InNi₂Sn (P4/mmm, tetragonal) (at the lattice parameters of PdNi₂Sn) was studied in LDA (VWN), where its net magnetization equals 0.0 μB/atom.

germanium carbide (P4₂/mnm, tetragonal) (at the lattice parameters of SiC) was studied in rev-vdW-DF2, where its calculated energy band gap equals 2.1 eV.

Within r2SCAN+SOC, HfMoGe₂ (Imm2, orthorhombic) is found to have a DOS within ~0.2 eV of EF of 0.834 states/eV per atom and a Fermi-surface average of vF of 2.394 10⁵ m/s.

Within SOGGA, KPH2 (Imm2) is found to have a formation energy from the elements of -0.2 eV/atom.

Within DFT-r2SCAN, Sr3Mg2Cu2As4 (P-3m1) is found to have an effective mass of electrons of 0.63 m_e.

WZ gallium arsenide (biaxially strained by -0.5% in the (11-20) plane) was studied in GFN1-xTB (tight binding), where its strain energy per atom equals 0.418 meV/atom and its mean in-plane normal stress in the tension-positive convention equals -0.566 GPa.

Within DFT-HSE06, B20 nickel monosilicide (P2₁3, cubic) (uniaxial strain ε = +2.4% along [001]) is found to have a mean atomic volume of 11 A^3/atom. Measurements on unstrained NiSi (Pnma) find a volume of 12.15 Å³/atom (diffraction).

Sb4AlNAs4 (I-4) (-0.5% uniaxial strain along [110]) was studied in DFT-PBEsol, where its mean atomic volume equals 24 A^3/atom.